DFT results

Within MS2, PbCdSnS3 (P3m1) (-0.75% biaxial strain in the (0001) plane) is found to have a mean atomic volume of 23.3 Å^3/atom.

NaScS2 (#160) was studied in PBEsol (remark: without LO-TO splitting), where its highest optical phonon frequency at Γ equals 349 cm-1.

Within HSE06, KHS (#11) is found to have a mean atomic volume of 23.8 Å^3/atom.

Mo2GaC MAX phase (P63/mmc) (+2% uniaxial strain along [1-100], other dimensions held) was studied in AM05, where its N(E) within ~0.2 eV of E_F equals 0.571 states/eV per atom, its strain energy per atom equals 4.800 meV per atom and its tension-positive uniaxial stress equals 6.173 GPa.

Within HSE06, LaY2NC2 (P-3m1) (+2% biaxial strain in the (0001) plane, other dimensions held) is found to have a N(E) within ~0.2 eV of E_F of 0.784 states/eV per atom, a strain energy per atom of 12.23 meV per atom and an average in-plane normal stress (+ tensile, − compressive) of 5.487 GPa.

Within r2SCAN, Ta2Mo3C2N3 (#187) is found to have a phonon-induced electrical resistivity parallel to the basal plane at room temperature of 24.58 uOhm cm, a c-axis electron-phonon resistivity at room temperature of 79.05 uOhm cm, an electron-phonon coupling parameter of 0.380 and an electron MFP at room temperature of 8.318 nm.

Within r2SCAN, SnTiF6 (#225) is found to have a mean atomic volume of 19.4 Å^3/atom.

ordered Cd0.8Hg0.2Se (#160) (at 4 GPa) was studied in MACE-MPA-0+D3(BJ) (machine-learned potential), where its mean atomic volume equals 27.0 Å^3/atom.

K3Zn2F7 (I4/mmm) (+0.8% biaxial strain in the (100) plane) was studied in r2SCAN, where its lattice constant c equals 21.26 Å, its calculated density equals 3.620 g/cm3, its mean nearest-neighbor separation equals 2.197 Å, its min. Zn–1NN distance equals 2.014 Å, its maximum first-shell bond length around zinc equals 2.047 Å and its out-of-plane strain normal to (100) equals -0.529 %. Experiment gives unstrained K3Zn2F7 (I4/mmm) a = 4.063, c = 21.22 Å (diffraction).

Within r²SCAN+rVV10, WZnAl2 (#119) (+1% isotropic strain within the (001) plane) is found to have a N(E) within ~0.2 eV of E_F of 0.124 states/eV per atom, a strain energy per atom of 3.341 meV per atom and an average in-plane normal stress (+ tensile, − compressive) of 3.644 GPa.

Mg2Zr2Hg (#139) was studied in HSE06, where its lowest zone-center optical phonon frequency (negative if imaginary) equals 87.75 cm-1.

Within AM05, InAl3Sb4 (Cm) (remark: without LO-TO splitting) is found to have a highest optical phonon frequency at Γ of 316 cm-1.

stannite Cu2HgGeS4 (#121) (-0.75% uniaxial strain parallel to [110]) was studied in r2SCAN, where its calculated smallest direct gap equals 0.342 eV. Experiment gives unstrained Cu2HgGeS4 (high-temperature orthorhombic, Pmn21) a band gap of 1.6 eV.

HfZrTiTeSe5 (#1) (at the lattice parameters of HfZrTiTeS5) was studied in r²SCAN+D3(BJ), where its mean nearest-neighbor separation equals 2.594 Å and its average Se-site bond length (3 nearest neighbors) equals 2.612 Å.

SrMnAs (#129) was studied in rVV10 (remark: not the ground state), where its calculated density equals 5.019 g/cm3, its mean nearest-neighbor separation equals 2.682 Å, its lattice parameter along the a axis equals 3.926 Å, its lattice constant c equals 9.336 Å and its average Sr-site bond length (12 nearest neighbors) equals 3.523 Å.

SrAgO2 (#123) was studied in PBEsol, where its elastic stiffness c13 equals 29.08 GPa, its elastic stiffness c33 equals 138.2 GPa, its elastic stiffness c44 equals 27.48 GPa, its unscreened plasma energy averaged over polarisation directions equals 4.527 eV, its basal-plane Drude plasma energy ħω_p equals 5.519 eV and its free-carrier plasma energy in the c direction equals 0.749 eV.

Co2N (#58) (sheared by +1.8% between the [001] and [100] axes) was studied in PBEsol, where its lowest zone-center optical phonon frequency (negative if imaginary) equals 110.4 cm-1.

MgP2O6 (P-31m) was studied in r²SCAN+D3(BJ)-ATM, where its lowest zone-center optical phonon frequency (negative if imaginary) equals 295.4 cm-1, its relative permittivity ε_r (electronic contribution, averaged over directions) equals 3.047, its n_∞ (orientational average) equals 1.746 and its birefringence n_∥ − n_⊥ relative to the optic axis equals -0.132. Experimentally, MgP2O6 (amorphous) has a refractive index of 1.4974 (at 546.06 nm, melt-quenched glass).

Within r2SCAN, Al7N3Sb4 (#146) (at the lattice parameters of Ga7N3Sb4) is found to have a calculated smallest direct gap of 1.260 eV.

ordered Mg0.5Zn0.5Lu (#123) was studied in HSE06, where its N(E) within ~0.2 eV of E_F equals 0.579 states/eV per atom, its average electron speed at the Fermi level equals 4.953 10⁵ m/s, its modulus of rigidity (Hill average) equals 25.15 GPa, its Hill-averaged Young's modulus equals 64.91 GPa, its elastic stiffness c11 equals 79.38 GPa and its elastic stiffness c12 equals 33.20 GPa.

SrThBr6 (#148) (-1% isotropic strain within the (0001) plane) was studied in HSE06, where its calculated band gap equals 5.45 eV.

TaPt2 (#63) was studied in RPA@r²SCAN (remark: doubtful: it includes the strain energy of another functional's geometry), where its formation enthalpy equals -0.80 eV/atom.

BaGa2O4 (#88) was studied in r²SCAN+D3(BJ)-ATM, where its calculated band gap equals 2.32 eV.

VClBr3 (#31) was studied in r²SCAN+D3(BJ), where its total magnetic moment per atom equals 0.20 Bohr magnetons per atom.